[DFT-r2SCAN] tetragonal RuCo3Al4 (P4/mmm, #123) (remark: without LO-TO splitting): highest zone-center phonon = 430 cm⁻¹
[SevenNet-0 (machine-learned potential)] LaCoIrGe2 (I-4m2): formation energy = -0.72 eV per atom
[PET-MAD-S 1.6 (machine-learned potential)] rhombohedral TaNbW2C3 (R3m, #160): volume = 11.8 Å³ per atom
[DD-RSH-CAM] trigonal lithium hexafluorostannate (Li2SnF6) (P-31m, #162): computed band gap = 12.33 eV
[GLLB-SC] trigonal mercury(II) telluride (HgTe) (P3_221, #154), biaxially strained by -1% in the (11-20) plane: computed band gap = 1.18 eV; vs measured: unstrained HgTe (F-43m): band gap = 0.0 eV (300 K)
[HSE06+D3(BJ)] Mo3HfS7Te (P3m1): computed band gap = 0.00 eV
[SOGGA] monoclinic Sn2SiGe3 (Cm, #8): volume = 25.6 Å³ per atom
[SevenNet-l3i5 (machine-learned potential)] tetragonal Mg4NiZn3 (P4/mmm, #123) (remark: doubtful: it relaxed to a cell whose proportions differ from the given one's by over 8%; without LO-TO splitting): highest zone-center phonon = 266 cm⁻¹
[TASK] LiNbTeO6 (R3): hole mass (harmonic mean over directions) = 3.256 m_e
[N12-SX] HfCo3B (Pm-3m): density of states within about 0.2 eV of the Fermi level = 0.127 states/eV per atom
[MACE-MPA-0+D3(BJ) (machine-learned potential)] triclinic ordered MoSe1.25S0.25Te0.5 (P1, #1): shear modulus (Hill average) = 26.71 GPa, Young's modulus (Hill average) = 68.60 GPa, Poisson's ratio (Hill average) = 0.284
[DFT-r2SCAN] tetragonal K2CdSnS4 (I-42m, #121), biaxially strained by +1.5% in the (110) plane: lattice constant a = 7.823 Å, lattice constant c = 6.864 Å, density = 3.460 g/cm³, mean distance to the nearest neighbour = 2.666 Å, shortest distance from Cd to its first shell of neighbours = 2.609 Å, longest distance from Cd to its first shell of neighbours = 2.613 Å; vs measured: unstrained K2CdSnS4 (monoclinic): density = 3.209 g/cm³ (X-ray density)
[DFT-PBEsol] trigonal CaAg2Te2 (P-3m1, #164): elastic constant C13 = 36.11 GPa, elastic constant C33 = 74.52 GPa, elastic constant C44 = 9.97 GPa, Poisson's ratio (Hill average) = 0.370, longitudinal speed of sound in a polycrystal = 3.282 km/s, transverse speed of sound in a polycrystal = 1.493 km/s
[DFT-r2SCAN] wurtzite aluminium antimonide (P6_3mc, #186): volume = 29.5 Å³ per atom; vs measured: AlSb (F-43m): volume = 28.86 Å³/atom (diffraction)
[DFT-PBEsol] rhombohedral FrCoF6 (R-3, #148), same cell size and shape as FrRhF6: magnetic moment = 0.25 μB per atom
[N12] Rb2HfBr4I2 (C2/m), +1.2% uniaxial strain along [010]: mean electronic relative permittivity = 3.436, long-wavelength refractive index (mean over directions) = 1.854
[AM05] RbTcF6 (Fm-3m): lowest optical phonon at the zone centre (negative if imaginary) = -35.53 cm⁻¹
[DFT-PBEsol] tetragonal AuGaTe2 (I-42d, #122), same cell size and shape as AgGaTe2: lowest optical phonon at the zone centre (negative if imaginary) = 24.02 cm⁻¹
[DFT-PBEsol] orthorhombic RhCu2Al3 (Cmmm, #65): volume = 13.0 Å³ per atom
[PBEsol+SOC] BaIn2Ga2 (I4/mmm), +3.6% biaxial strain in the (110) plane, other dimensions held: density of states within about 0.2 eV of the Fermi level = 0.313 states/eV per atom
[DFT-PBEsol] tetragonal BaCu2Se2 (I4/mmm, #139): lowest optical phonon at the zone centre (negative if imaginary) = 50.90 cm⁻¹
[DFT-PBEsol] trigonal K3YV2O8 (P-3m1, #164) (remark: without LO-TO splitting): highest zone-center phonon = 953 cm⁻¹
[DFT-HSE06] La2CuO2 (I4/mmm), on the lattice of La2ZnO2: density of states within about 0.2 eV of the Fermi level = 0.277 states/eV per atom
[evGW@r2SCAN] Cu2GaAlS4 (I-42m): computed smallest direct gap = 2.189 eV
[DFT-PBEsol] tetragonal ScGaAlN3 (I4mm, #107): bulk modulus = 223 GPa
[rVV10] Bi4SeTe5 (R-3m), -0.8% uniaxial strain along [1-100]: volume = 34.9 Å³ per atom
[DFT-PBEsol] tetragonal ScPt2Cd (I-4m2, #119), same cell size and shape as ScPt2In: density of states within about 0.2 eV of the Fermi level = 0.381 states/eV per atom, mean Fermi velocity = 5.477 10⁵ m/s, Drude plasma energy (mean over directions) = 4.548 eV, Drude plasma energy (in the basal plane) = 4.618 eV, Drude plasma energy (along c) = 4.406 eV, resistivity times mean free path, ρλ (mean over directions) = 14.98 10⁻¹⁶ Ω m²
[DFT-PBEsol] LaNiCu2 (R3m): volume = 17.4 Å³ per atom
[DFT-PBEsol] CsZnAlF6 (P312) (remark: without LO-TO splitting): highest zone-center phonon = 570 cm⁻¹
[PBEsol+DMFT] ZrVS4 (P2/m): largest lasting moment of a d shell in the paramagnet = 0.890 μB, largest instantaneous moment of a d shell = 1.893 μB, mass enhancement of the quasiparticles = 1.721
[PBEsol+D3(BJ)] β-GaS (P63/mmc), started as P63/mmc: energy relative to the R-3m structure = -6.89 meV/atom
[DFT-r2SCAN] Hf2GaN (R-3m): lowest optical phonon at the zone centre (negative if imaginary) = 99.77 cm⁻¹, resistivity from phonons at 300 K (in the basal plane) = 29.62 μΩ cm, resistivity from phonons at 300 K (along c) = 37.06 μΩ cm, electron-phonon coupling constant λ = 0.595, electrons' mean free path at 300 K = 5.394 nm